{"compound": "CdAl2SnO6", "space_group": "No. 164", "system": "+1.5% biaxial strain in the (0001) plane", "method": "PBE0", "computed smallest direct gap [eV]": 1.025}
{"compound": "AlNbO4", "space_group": "No. 115", "system": "at 5 GPa", "method": "HSE06@PBE", "computed smallest direct gap [eV]": 4.371}
{"compound": "SnSi2O6", "space_group": "C2", "system": "on the lattice of GeSi2O6", "method": "DFT-r2SCAN", "computed smallest direct gap [eV]": 4.229}
{"compound": "TaNb2AsO10", "space_group": "No. 6", "system": "at 2.5 GPa", "method": "HSE06@PBE", "computed smallest direct gap [eV]": 3.625}
{"compound": "BaCaZr2O6", "space_group": "No. 44", "system": "-0.75% uniaxial strain along [100]", "method": "DFT-PBE", "computed smallest direct gap [eV]": 3.729}
{"compound": "Pb2TeS", "space_group": "R-3m", "system": "-1.5% biaxial strain in the (0001) plane", "method": "PBE0", "computed smallest direct gap [eV]": 1.601}
{"compound": "Ga2AlN3", "space_group": "Cmc21", "system": "-0.8% biaxial strain in the (001) plane", "observed": "Ga2AlN3 (alloy, P63mc): band gap 4.09 eV (film, photoluminescence peak)", "method": "DFT (LDA)", "computed smallest direct gap [eV]": 2.671}
{"compound": "SnGeSSe", "space_group": "No. 6", "system": "+2% biaxial strain in the (001) plane, other dimensions held", "method": "GLLB-SC", "computed smallest direct gap [eV]": 1.732}
{"compound": "InAlO3", "space_group": "No. 155", "system": "+2% biaxial strain in the (10-10) plane, other dimensions held", "method": "HSE06@PBE", "computed smallest direct gap [eV]": 4.186}
{"compound": "NaNbS2", "space_group": "No. 194", "method": "PBE0@PBE", "computed smallest direct gap [eV]": 2.553}
{"compound": "TaVO5", "space_group": "No. 12", "system": "+2% biaxial strain in the (001) plane, other dimensions held", "method": "DFT-PBE", "computed smallest direct gap [eV]": 1.589}
{"compound": "Ga2AlP3", "space_group": "No. 21", "system": "+1.5% biaxial strain in the (010) plane", "method": "PBE0@PBE", "computed smallest direct gap [eV]": 2.922}
{"compound": "LiHF2", "space_group": "No. 166", "method": "HSE06@PBE", "computed smallest direct gap [eV]": 10.57}
{"compound": "Mg2AsCl", "space_group": "No. 156", "system": "+2.4% biaxial strain in the (0001) plane, other dimensions held", "method": "DFT-PBEsol", "computed smallest direct gap [eV]": 1.239}
{"compound": "YScInN3", "space_group": "Imm2", "system": "-1.6% biaxial strain in the (001) plane", "method": "SCAN", "computed smallest direct gap [eV]": 1.772}
{"compound": "BaSrHf2O6", "space_group": "No. 123", "system": "+1.6% biaxial strain in the (001) plane, other dimensions held", "method": "HSE06@PBE", "computed smallest direct gap [eV]": 5.570}
{"compound": "Zr2S2SeTe", "system": "sheet", "method": "DFT-HSE06", "computed smallest direct gap [eV]": 0.747}
{"compound": "Sn3GeSi2N8", "space_group": "No. 6", "method": "HSE06@PBE", "computed smallest direct gap [eV]": 2.521}
{"compound": "CsLaCl4", "space_group": "No. 166", "system": "on the lattice of CsLuCl4", "method": "DFT-PBEsol", "computed smallest direct gap [eV]": 4.400}
{"compound": "HfGeO4", "space_group": "No. 115", "method": "GW (G0W0 from PBE)", "computed smallest direct gap [eV]": 1.906}
{"compound": "Li8HfO6", "space_group": "R-3", "system": "at 6 GPa", "method": "DFT-PBE", "computed smallest direct gap [eV]": 5.961}
{"compound": "LaAgTa2O7", "space_group": "No. 119", "system": "-3% uniaxial strain along [110], other dimensions held", "method": "HSEsol", "computed smallest direct gap [eV]": 2.531}
{"compound": "Ga4TeSe2S", "space_group": "No. 156", "method": "DFT (LDA)", "computed smallest direct gap [eV]": 0.397}
{"compound": "Ga4Al2P3As3", "space_group": "No. 156", "method": "HSE06@PBE", "computed smallest direct gap [eV]": 1.602}
{"compound": "InAlN2", "space_group": "No. 156", "observed": "Al0.5In0.5N (alloy, wurtzite, P63mc): optical gap 2.56 eV (film, sputtered on sapphire, degenerate n-type 10^20-10^21 cm-3, Burstein-Moss shifted)", "method": "TASK", "computed smallest direct gap [eV]": 1.924}
{"compound": "Mg3SSeTe", "space_group": "P3m1", "system": "+1% uniaxial strain along [11-20]", "method": "r2SCAN+rVV10", "computed smallest direct gap [eV]": 1.895}
{"compound": "InAlAsSb", "space_group": "No. 160", "method": "DFT-r2SCAN", "computed smallest direct gap [eV]": 0.407}
{"compound": "KRbCd2O3", "space_group": "No. 166", "system": "at 1 GPa", "method": "DFT-HSE06", "computed smallest direct gap [eV]": 0.573}
{"compound": "GeSi3", "space_group": "No. 11", "method": "GW (G0W0 from PBE)", "computed smallest direct gap [eV]": 0.778}
{"compound": "GaAlN2", "space_group": "No. 31", "method": "PBE0@PBE", "computed smallest direct gap [eV]": 4.693}
{"compound": "PtS", "space_group": "P42/mmc", "observed": "optical gap 0.8 eV (300 K, direct)", "method": "HSEsol", "computed smallest direct gap [eV]": 1.661}
{"compound": "gamma-SnF2", "space_group": "No. 92", "method": "HSE06@PBE", "computed smallest direct gap [eV]": 4.796}